Simulation summary

At the r2SCAN+rVV10 level, rhombohedral europium bismuth oxide (EuBi$_{2}$O$_{4}$) (R-3m) shows a volume of 17.7 Å³/atom. At the PBE level, tetragonal SrTb$_{2}$Mg$_{2}$ intermetallic (I4/mmm) shows a volume of 31.7 Å³/atom. At the r²SCAN level, hexagonal Li$_{3}$SF (P6$_{3}$/mmc) shows a volume of 13.7 Å³/atom. According to r²SCAN, hexagonal disodium oxide (P-62m) has a volume of 12.7 Å³/atom. Measurements on Na2O (Fm-3m) find a volume of 14.25 Å³/atom (diffraction). At the r²SCAN level, orthorhombic barium yttrium zinc oxide (BaY$_{2}$ZnO$_{5}$) (Pnma) shows a volume of 13.8 Å³/atom. In experiments on it, the volume is 13.81 Å³/atom (diffraction). According to r2SCAN+rVV10, triclinic Pd$_{3}$Se$_{5}$Cl (P-1) has a volume of 21.9 Å³/atom. At the r²SCAN level, Al(CO3)F (P-6) shows a volume of 12.4 Å³/atom. According to r²SCAN, Rb4F7 (I23) has a volume of 19.7 Å³/atom. At the r2SCAN+U+rVV10 level, spinel cobalt manganite shows a volume of 10.8 Å³/atom. According to r2SCAN+rVV10, orthorhombic cesium mercury cadmium telluride (Cs$_{2}$Hg$_{2}$CdTe$_{4}$) (Ibam) has a volume of 38.3 Å³/atom. At the HSEsol level, BaCu2S2 (Pnma) shows a volume of 18.8 Å³/atom. Measurements on it find a volume of 19.67 Å³/atom (diffraction). At the r²SCAN level, SrReO3 (Pnma) shows a volume of 12.4 Å³/atom.